DFT results

BeGeS2Cl2 (space group I-42d, no. 122) | DFT-r2SCAN | formation energy per atom -1.02 eV per atom
BaAl2Sb4 (space group C2/m, no. 12) | r2SCAN+rVV10 | formation energy per atom -0.41 eV per atom
NaScTi2O6 (space group Pmc2_1, no. 26) | PBE0 | formation energy per atom -3.16 eV per atom
CuGaGe2P4 (space group I-42m, no. 121) | r2SCAN+rVV10 | formation energy per atom -0.23 eV per atom
CsB6As5 (space group C2/m, no. 12) | DFT-HSE06 | formation energy per atom -0.28 eV per atom
Ca11Bi2O11 (space group I4/mmm, no. 139) | rev-vdW-DF2 | formation energy per atom -2.87 eV per atom
Sc3SbTe2 (space group Cmcm, no. 63) | r2SCAN+rVV10 | formation energy per atom -1.32 eV per atom
Cu2CdGeSe2S2 (space group C2) | DFT-HSE06 | formation energy per atom -0.50 eV per atom
CoFe3Rh8O16 (space group Cm, no. 8) | r2SCAN+U | formation energy per atom -1.07 eV per atom
thallium gallium telluride (space group I4/mcm, no. 140) | DFT-r2SCAN | formation energy per atom -0.46 eV per atom
barium iodate (space group Pbcn, no. 60) | r2SCAN+rVV10 | formation energy per atom -1.18 eV per atom; vs experimental value: Ba(IO3)2 (C2/c): formation enthalpy -1027 kJ/mol, or -1.183 eV/atom (298 K)
Na3CaAg8 (space group R3m, no. 160) | DFT-r2SCAN | formation energy per atom -0.13 eV per atom
Sc4C3 (space group I-43d, no. 220) | r2SCAN+rVV10 | formation energy per atom -0.67 eV per atom
Ir3SbTe2 (space group P-3m1, no. 164) | r2SCAN+D4 | formation energy per atom 0.23 eV per atom
TiW18O38 (space group C2, no. 5) | r2SCAN+U | formation energy per atom -2.04 eV per atom
vanadium monoboride (space group I4_1/amd, no. 141) | DFT-r2SCAN | formation energy per atom -0.91 eV per atom; vs experimental value: VB (Cmcm): formation enthalpy -138.49 kJ/mol (298 K)
beryllium sulphide (space group P6_3mc, no. 186) | DFT-r2SCAN | formation energy per atom -1.22 eV per atom; vs experimental value: BeS (F-43m): formation enthalpy -233 kJ/mol, or -1.21 eV/atom (298 K, thermochemical tables)
YN (space group P63/mmc) | DFT-HSE06 | formation energy per atom -1.60 eV per atom; vs experimental value: YN (fcc, Fm-3m): formation enthalpy -71.5 kcal/mol (298 K)
TbReCo (space group Imma, no. 74) | DFT-r2SCAN | formation energy per atom -0.12 eV per atom
Na5Ca2LaN2 (space group Cm, no. 8) | vdW-DF-cx | formation energy per atom -0.55 eV per atom
BeTaBO5 (space group P2_1/c, no. 14) | DFT-r2SCAN | formation energy per atom -2.82 eV per atom
lead tellurate (space group P2_1/c, no. 14) | DFT-r2SCAN | formation energy per atom -1.15 eV per atom
ordered AgInSe0.5S1.5 (space group C2, no. 5) | r2SCAN+rVV10 | formation energy per atom -0.54 eV per atom
Cs4VSe4 (space group P4_2/nmc, no. 137) | DFT-r2SCAN | formation energy per atom -1.30 eV per atom